orthorhombic Ca₂GeZn₃ in Pmc2₁ by r2SCAN+rVV10 → volume 20.2 Å³/atom
orthorhombic B₄Co₂W in Immm by r²SCAN → volume 8.1 Å³/atom
tetragonal NbO₈Rb₃ in I-42m by HSEsol → volume 16.3 Å³/atom
NaBS2 in R-3c by r²SCAN → volume 20.4 Å³/atom; vs experiment: volume = 20.65 Å³/atom (diffraction)
orthorhombic AuLaS₂ in Pbcm by r²SCAN → volume 23.1 Å³/atom
tetragonal Cd₂InLiS₄ in I-42m by HSE06 → volume 24.2 Å³/atom
triclinic CoO₁₆Zr₇ in P1 by r²SCAN → volume 11.7 Å³/atom
rhombohedral PdPtTe₃ in R-3m by r2SCAN+rVV10 → volume 23.7 Å³/atom
hexagonal Ge₅Mg₉ in P6₃/m by r²SCAN → volume 19.9 Å³/atom
orthorhombic La₂O₄Sr in Pnma by r²SCAN → volume 16.7 Å³/atom
Mg8Cd8Te3Se12S in C2 by HSEsol → volume 27.7 Å³/atom
trigonal Ba₂InO₆Sb in P-3m1, non-spin-polarized by r²SCAN → volume 14.8 Å³/atom
ZnSbO3 in R3 by r2SCAN+rVV10 → volume 11.7 Å³/atom
monoclinic Ag₃F₂Se in P2₁/c by r2SCAN+rVV10 → volume 16.3 Å³/atom
VS3 in P-1, no spin by r2SCAN+rVV10 → volume 17.4 Å³/atom
orthorhombic BaCr₂O₄ in Pmmn by r2SCAN+U → volume 13.5 Å³/atom; vs experiment: volume = 13.37 Å³/atom (diffraction)
hexagonal Al₃NiSc₃Si₂ in P-62m by r²SCAN → volume 16.4 Å³/atom
monoclinic S₂Sb₃ in C2/m by r2SCAN+D4 → volume 27.2 Å³/atom
tetragonal CdCu₁₅La₁₆Sb₃₂ in I-42m, non-spin-polarized by r2SCAN+rVV10 → volume 24.9 Å³/atom
rhombohedral O₁₆SnZn₇ in R-3 by r2SCANh → volume 10.2 Å³/atom
rhombohedral Co₃Mg₂Si in R-3m by PBEsol → volume 12.8 Å³/atom
Ba5SrIr4O18 in C2 by r²SCAN → volume 14.3 Å³/atom
trigonal Al₂Fe₃V in P-3m1 by r²SCAN → volume 12.1 Å³/atom
tetragonal AsCo₂O₅ in I4₁/amd by r²SCAN → volume 11.6 Å³/atom